Calculated properties

## Ta3Zr2Fe2 (C2/m), +2.4% biaxial strain in the (001) plane
HSE06 hybrid DFT results
DOS within ~0.2 eV of EF: 0.640 states/eV per atom
ΔE vs. the undeformed cell: 13.73 meV per atom
mean in-plane stress (negative in compression): 4.301 GPa

## Sc2PdAg (Fm-3m)
HSEsol results
calculated energy gap: 0.00 eV

## AuCd2InSe4 (I-42m)
r2SCAN meta-GGA results
remark: doubtful: the gap is so narrow that the bands may be crossed or inverted
calculated minimum vertical band gap: 0.084 eV

## ScPt2Co (P4/mmm)
vdW-DF2 results
atomic volume: 16.5 Å³/atom

## Mo2CrRuN4 (P-3m1), P-3m1 atomic arrangement with 9% mixed pairs
HSE12s results
DOS within ~0.4 eV of EF: 0.495 states/eV per atom

## BaHfN2 (P4/nmm)
PET-OMat-S (machine-learned potential) results
atomic volume: 18.2 Å³/atom

## In4AlPSb4 (R3m)
rMS-RPBEl results
remark: doubtful: it includes the strain energy of another functional's geometry
ΔHf: -0.09 eV/atom

## NpIr2Ge2 (I4/mmm)
HISS results
net spin moment: 0.83 μ_B/atom

## PbSi4O9 (C2)
r2SCAN meta-GGA results
average distance from the Si site to its first coordination shell: 1.684 Å

## Rh5Pt (P4/mmm)
DFT (PBEsol) results
DOS within ~0.4 eV of EF: 1.429 states/eV per atom

## IrRh6Cd (P4/mmm)
DFT-LDA results
remark: doubtful: it includes the strain energy of another functional's geometry
ΔHf: 0.03 eV/atom

## ordered BeS0.5Se0.5 (I-42d), (100) plane strained biaxially by -1%
r2SCAN meta-GGA results
atomic volume: 15.6 Å³/atom

## SrCu2O2 (I41/amd), +0.75% strain applied along the [110] axis
rigid-ion Morse (force field) results
remark: doubtful: it relaxed to a cell whose proportions differ from the given one's by over 8%
atomic volume: 13.7 Å³/atom

## Hf4GaGeB2 (P-6m2)
DFT (PBEsol) results
K0: 124 GPa

## tantalum diarsenide (C2/m), (001) plane strained biaxially by -2%
PET-OMat-S+D3(BJ) (machine-learned potential) results
ΔE vs. the undeformed cell: 13.60 meV per atom
mean in-plane stress (negative in compression): -6.268 GPa

## ZrTaAl (P63/mmc)
HSE06 hybrid DFT results
remark: doubtful: it includes the strain energy of another functional's geometry
ΔHf: -0.34 eV/atom

## Ti5Al3C (P63/mcm)
PET-OMAD-S (machine-learned potential) results
ΔHf: -0.47 eV/atom

## C3H20N4O10 (Fmm2)
rVV10 results
atomic volume: 8.0 Å³/atom
observed: volume = 8.10 Å³/atom (diffraction)

## La3Au2 (P4/mbm)
AM05 results
remark: doubtful: it includes the strain energy of another functional's geometry
ΔHf: -0.59 eV/atom

## NaBaVF6 (P312)
HSE06 hybrid DFT results
atomic volume: 16.6 Å³/atom

## SrCu2GeSe4 (P3221)
MACE-MPA-0+D3(BJ) (machine-learned potential) results
atomic volume: 23.3 Å³/atom

## Ni3Sn-type Ti3In, -1% strain applied along the [1-100] axis
r2SCAN meta-GGA results
DOS within ~0.2 eV of EF: 0.867 states/eV per atom
ΔE vs. the undeformed cell: 0.828 meV per atom
stress along the uniaxial loading direction (positive for tension): -1.281 GPa

## Ni5Al7 (Amm2)
HSE12 results
calculated energy gap: 0.00 eV

## Mn6Fe3Co2Ni (Cm), (001) plane strained biaxially by +1%
HSE06 hybrid DFT results
calculated energy gap: 0.00 eV

## TaAg3 (Fm-3m)
r2SCAN meta-GGA results
ΔHf: 0.49 eV/atom

## ScTe2 (Immm), +0.5% strain applied along the [010] axis
r2SCAN meta-GGA results
a: 3.997 Å
cell length b: 5.997 Å
lattice constant c: 13.83 Å
D_calc: 6.013 g/cm³
mean nearest-neighbour distance: 2.917 Å
distance from scandium to the closest atom in its first coordination shell: 2.891 Å

## FeCoNi3 (Imm2)
HSE06 hybrid DFT results
net spin moment: 1.44 μ_B/atom

## NiGeO2 (P1)
DFT (PBEsol) results
maximum distance from O to its first-shell neighbors: 2.042 Å

## Sr3Nb2O8 (R-3m)
WC results
remark: doubtful: it includes the strain energy of another functional's geometry
ΔHf: -2.96 eV/atom

## Nb5Sn3C (P63/mcm)
DFT (PBEsol) results
ΔHf: -0.33 eV/atom

## ethenetetracarbonitrile (P21/c), (010) plane strained biaxially by +0.8%
r2SCAN+D3(BJ) results
ΔE vs. the undeformed cell: -0.039 meV per atom
mean in-plane stress (negative in compression): 0.140 GPa

## Co6PdGe4 (P3m1)
DFT (PBEsol) results
K0: 176 GPa